Computed values

When lanthanum chromate(V) (LaCrO₄) [I4₁/a] is calculated with PBEsol, the Poisson's ratio νH in the Hill approximation is 0.356, the vL (polycrystal) is 5.987 km/s, the aggregate shear-wave velocity VS is 2.831 km/s and the ΘD (elastic) is 402.6 K.
We ran LDA on Ta₃Pd [Pm-3n] and found that its Poisson's ratio νH in the Hill approximation is 0.318, its vL (polycrystal) is 4.731 km/s, its aggregate shear-wave velocity VS is 2.445 km/s and its ΘD (elastic) is 320.0 K.
As measured, ZnO (P63mc) has a Poisson's ratio of 0.345 (isotropic average of measured elastic constants), a transverse speed of sound of 2.84 km/s (Voigt-Reuss-Hill average of measured elastic constants) and a Debye temperature of 414 K (calorimetric, T→0 limit from published cryogenic heat capacities). As measured, ZnO (hexagonal, point group 6mm, P63mc) has a longitudinal speed of sound of 6400 m/s (single crystal, extensional mode). We ran PBEsol on ZnO [F-43m] and found that its Poisson's ratio νH in the Hill approximation is 0.379, its vL (polycrystal) is 5.888 km/s, its aggregate shear-wave velocity VS is 2.600 km/s and its ΘD (elastic) is 384.1 K.
We ran r2SCAN on RhSi₂ [Fm-3m] and found that its Poisson's ratio νH in the Hill approximation is 0.418, its vL (polycrystal) is 6.016 km/s, its aggregate shear-wave velocity VS is 2.260 km/s and its ΘD (elastic) is 309.9 K.
We ran r2SCAN on OsO2 [Pa-3] and found that its Poisson's ratio νH in the Hill approximation is 0.290, its vL (polycrystal) is 6.708 km/s, its aggregate shear-wave velocity VS is 3.650 km/s and its ΘD (elastic) is 566.5 K.
When TiTaCr₄ [F-43m] is calculated with HSE06, the Poisson's ratio νH in the Hill approximation is 0.348, the vL (polycrystal) is 6.354 km/s, the aggregate shear-wave velocity VS is 3.064 km/s and the ΘD (elastic) is 434.0 K.
When Tl4As3Bi [P-43m] is calculated with HSE06, the Poisson's ratio νH in the Hill approximation is 0.303, the vL (polycrystal) is 2.912 km/s, the aggregate shear-wave velocity VS is 1.548 km/s and the ΘD (elastic) is 160.7 K.
We ran PBEsol on Ba₂MgSbO₆ [Fm-3m] and found that its Poisson's ratio νH in the Hill approximation is 0.275, its vL (polycrystal) is 5.687 km/s, its aggregate shear-wave velocity VS is 3.167 km/s and its ΘD (elastic) is 440.1 K.
We ran PBEsol on ScCu4Cd [F-43m] and found that its Poisson's ratio νH in the Hill approximation is 0.292, its vL (polycrystal) is 5.113 km/s, its aggregate shear-wave velocity VS is 2.772 km/s and its ΘD (elastic) is 382.2 K.
When BaSrZnTeO₆ [F-43m] is calculated with PBEsol, the Poisson's ratio νH in the Hill approximation is 0.288, the vL (polycrystal) is 5.863 km/s, the aggregate shear-wave velocity VS is 3.200 km/s and the ΘD (elastic) is 452.2 K.
When Sc₂TiN₂ [R-3m] is calculated with PBEsol, the Poisson's ratio νH in the Hill approximation is 0.348.
When Ti₃ZnC [Pm-3m] is calculated with SG4, the Poisson's ratio νH in the Hill approximation is 0.209, the vL (polycrystal) is 7.766 km/s, the aggregate shear-wave velocity VS is 4.712 km/s and the ΘD (elastic) is 642.7 K.
When CuSiSO₂ [Pmc2₁] is calculated with r2SCAN+D3(BJ), the Poisson's ratio νH in the Hill approximation is 0.265.
When half-Heusler TiCoAs is calculated with LDA, the Poisson's ratio νH in the Hill approximation is 0.277, the vL (polycrystal) is 6.741 km/s, the aggregate shear-wave velocity VS is 3.746 km/s and the ΘD (elastic) is 517.7 K.
When Sr₂CaAu [Amm2] is calculated with PBEsol, the Poisson's ratio νH in the Hill approximation is 0.277, the vL (polycrystal) is 2.890 km/s, the aggregate shear-wave velocity VS is 1.604 km/s and the ΘD (elastic) is 157.9 K.
We ran r2SCAN on Zr₄BN₃ [Pm-3m] and found that its Poisson's ratio νH in the Hill approximation is 0.224, its vL (polycrystal) is 8.076 km/s, its aggregate shear-wave velocity VS is 4.819 km/s and its ΘD (elastic) is 681.9 K.
Experimentally, GaSb (F-43m) at ambient pressure has a longitudinal speed of sound of 4.26 km/s (298 K), a transverse speed of sound of 2.52 km/s and a Debye temperature of 265 K. Experimentally, GaSb (sphalerite, F-43m) at ambient pressure has a Poisson's ratio of 0.3. When zinc-blende GaSb [F-43m] (at 3 GPa) is calculated with PBEsol, the Poisson's ratio νH in the Hill approximation is 0.287, the vL (polycrystal) is 4.344 km/s, the aggregate shear-wave velocity VS is 2.373 km/s and the ΘD (elastic) is 262.2 K.
When CuNbF₆ [Fm-3m] is calculated with PBEsol, the Poisson's ratio νH in the Hill approximation is 0.430, the vL (polycrystal) is 4.310 km/s, the aggregate shear-wave velocity VS is 1.511 km/s and the ΘD (elastic) is 200.3 K.
We ran PBEsol on LuScTi₄Co₆ [I4/mmm] and found that its Poisson's ratio νH in the Hill approximation is 0.348, its vL (polycrystal) is 5.343 km/s, its aggregate shear-wave velocity VS is 2.580 km/s and its ΘD (elastic) is 361.6 K.
When Co₅In₃ [Im-3m] is calculated with MACE-MPA-0 (machine-learned potential), the Poisson's ratio νH in the Hill approximation is 0.316, the vL (polycrystal) is 4.866 km/s, the aggregate shear-wave velocity VS is 2.527 km/s and the ΘD (elastic) is 346.8 K.
Experimentally, IrGe (orthorhombic MnP-type, Pnma) has a Debye temperature of 158 K (ceramic, calorimetric, low-temperature specific heat fit below 6 K). We ran HSE06 on IrGe [P2₁3] and found that its Poisson's ratio νH in the Hill approximation is 0.378, its vL (polycrystal) is 4.595 km/s, its aggregate shear-wave velocity VS is 2.036 km/s and its ΘD (elastic) is 281.7 K.
When Mo₃Cu [Pm-3n] is calculated with PBEsol, the Poisson's ratio νH in the Hill approximation is 0.316, the vL (polycrystal) is 6.283 km/s, the aggregate shear-wave velocity VS is 3.261 km/s and the ΘD (elastic) is 447.2 K.
We ran PBEsol on MgScIrPt [F-43m] and found that its Poisson's ratio νH in the Hill approximation is 0.401.
When KSrBi [F-43m] is calculated with PBEsol, the Poisson's ratio νH in the Hill approximation is 0.279, the vL (polycrystal) is 2.849 km/s, the aggregate shear-wave velocity VS is 1.578 km/s and the ΘD (elastic) is 148.7 K.